Simulation summary

Task: estimate the HSE06@PBE result for AlInP2 in No. 160 (on the lattice of GaAlP2).
Answer: computed band-gap energy 1.86 eV
Experiment gives Al0.5In0.5P (alloy, F-43m) a smallest direct gap of 2.69 eV (film, 5 K).

Q: What does LDA (VWN) give for hexagonal antiperovskite Ba3NaN?
A: The computed band-gap energy is 0.00 eV.
When Ba3NaN (P63/mmc) is measured, the band gap is 0 eV (metallic, no gap).

Q: What does DFT-PBEsol give for SiO2 in No. 182 (+2.4% biaxial strain in the (0001) plane, other dimensions held)?
A: The computed band-gap energy is 5.48 eV.
As measured, unstrained SiO2 (phase not stated) has a band gap of 9.0 eV (300 K).

Q: What does DFT-PBE give for WSnO5 in No. 107 (at 6 GPa) (remark: doubtful)?
A: The computed band-gap energy is 2.17 eV.